DFT results

r2SCAN run on CaCrMnP2 (I-4m2, #119) (remark: doubtful: it relaxed to a cell whose proportions differ from the given one's by over 8%) finished: calculated band gap = 0.00 eV
MN15 run on MgBeSi2As4 (I-4, #82) finished: calculated band gap = 2.97 eV
HSE06 run on KScS2 (P63/mmc, #194) finished: calculated band gap = 2.85 eV
HSE06+D3(BJ) run on Ti4ZrS10 (P-3m1, #164), lattice fixed to that of Ti4ZrSe10 finished: calculated band gap = 1.23 eV
HSE03 run on L10 CoPt (P4/mmm, #123), -2.25% equibiaxial strain in (001) finished: calculated band gap = 0.00 eV; vs experimental value: unstrained CoPt (phase not stated): band gap 0 eV (metallic, no gap)
PBEsol run on ScPtCu2 (P4/mmm, #123) finished: calculated band gap = 0.00 eV
HSE06 run on TaMo2C2 (R-3m, #166) finished: calculated band gap = 0.00 eV
r2SCAN run on Cr4Cu2CN (Pmm2, #25) (remark: doubtful) finished: calculated band gap = 0.00 eV
PBEsol run on TaPd3 (Pmmn, #59), lattice fixed to that of TaNi3 finished: calculated band gap = 0.00 eV
LDA run on B-Ta2O5 (C2/c, #15) finished: calculated band gap = 2.96 eV; vs experimental value: Ta2O5 (phase not stated): band gap 4.2 eV (300 K)
HSE06+D3 run on C10H10O4S2 (P-1, #2), at p = 8 GPa finished: calculated band gap = 3.47 eV
HSE06 run on La2SiO5 (C2/c, #15), +3% equibiaxial strain in (001) finished: calculated band gap = 5.54 eV; vs experimental value: La2SiO5 (P21/c): optical gap 4.94 eV (undoped, indirect-allowed Tauc plot, diffuse reflectance)
HISS run on RuCu3Al3 (R3m, #160), -1% uniaxial strain parallel to [11-20] finished: calculated band gap = 0.00 eV
HSE06 run on Ac2SH4 (R-3m, #166) finished: calculated band gap = 3.53 eV
LDA run on PbHfN2 (P4/nmm, #129), lattice fixed to that of BaHfN2 finished: calculated band gap = 0.60 eV
LDA run on LuTaO4 (Cmc21, #36) finished: calculated band gap = 3.45 eV
MN12-SX run on 2H-WTe2, -1.5% uniaxial strain parallel to [11-20] finished: calculated band gap = 1.24 eV; vs experimental value: WTe2 (1T' monolayer, Pmn21): band gap 0.06 eV (monolayer, film, doped, ARPES)
HISS run on Ru4Rh2NiAl7 (C2/m) finished: calculated band gap = 0.00 eV
HSE06 run on NiSn (C2/m, #12) finished: calculated band gap = 0.00 eV
CAM-B3LYP run on HfZrMo4O16 (Pm, #6) finished: calculated band gap = 7.97 eV
r2SCAN+D3(BJ) run on Ti2VS2Se4 (P3m1, #156), lattice fixed to that of Nb2VS2Se4 finished: calculated band gap = 0.00 eV
HISS run on Mg2CoZn3 (R-3m, #166), applied [11-20]–[1-100] shear of +2.4% finished: calculated band gap = 0.00 eV
BLYP run on CaZn5O6 (P3m1, #156) finished: calculated band gap = 1.11 eV
HSE06 run on Na2AuCoO4 (Pm), at 4 GPa finished: calculated band gap = 3.47 eV
r2SCAN run on NbWMoCo5 (Amm2, #38) finished: calculated band gap = 0.00 eV
HSE06+D3(BJ) run on 6R-TaSe2 (R3m), at 1.5 GPa finished: calculated band gap = 0.00 eV; vs experimental value: TaSe2 (P63/mmc) at ambient pressure: band gap 0 eV (a metal, no gap)
rev-vdW-DF2 run on Ti3SSe3Te2 (P3m1), on the lattice of Hf3SSe3Te2 finished: calculated band gap = 0.00 eV
r2SCAN0 run on MgAu2SiSe4 (I-42m, #121) finished: calculated band gap = 1.76 eV
LDA run on PbSb (R3m, #160) finished: calculated band gap = 0.00 eV; vs experimental value: PbSb (phase not stated): band gap 0 eV (a metal, no gap)
LDA run on MoSe2 (P21/m), -3.6% biaxial strain in the (001) plane finished: calculated band gap = 0.00 eV; vs experimental value: unstrained MoSe2 (P63/mmc): band gap 1.1 eV (indirect)
RS-DDH run on GeBr4 (I-42m, #121) finished: calculated band gap = 5.99 eV
MS2 run on Ag2InAsSe4 (I-4, #82) finished: calculated band gap = 0.89 eV